Simulation summary

fluorite-type barium fluoride; PBE0 (remark: without LO-TO splitting); highest Γ-point phonon frequency: 237 cm-1; vs observed: highest zone-centre phonon 240.9 cm⁻¹ (fluorite, single crystal, 300 K, Raman spectroscopy)
MnP-type platinum monogermanide (No. 62); r2SCAN; ΔHf: -0.5 eV per atom; vs observed: formation enthalpy -90.79 kJ/mol (direct synthesis calorimetry)
ilmenite magnesium titanate; r2SCAN0; elastic constant C33: 304 GPa; elastic constant C44: 92.1 GPa; elastic constant C66: 108 GPa
rhombohedral manganese phosphorus triselenide (No. 148); r2SCANh; ΔHf: -0.6 eV per atom
ThOS (P4/nmm); revTPSS; lattice parameter a: 3.968 Å; cell length c: 6.756 Å; vs observed: a = 3.958, c = 6.747 Å (100 K, diffraction)
B3 beryllium sulfide; r2SCAN+rVV10; ΔHf: -1.2 eV per atom; vs observed: formation enthalpy -233 kJ/mol (298 K, thermochemical tables)
inverse spinel magnesium ferrite (No. 74); RPBE; magnetization M: 0.0 Bohr magnetons per atom; vs observed: MgFe2O4 (spinel, Fd-3m): saturation moment per atom 0.157 μB (0 K)
orthorhombic thulium orthoferrite (No. 62); PBE; atomic volume: 11 A^3/atom; vs observed: volume 11.10 Å³/atom (diffraction)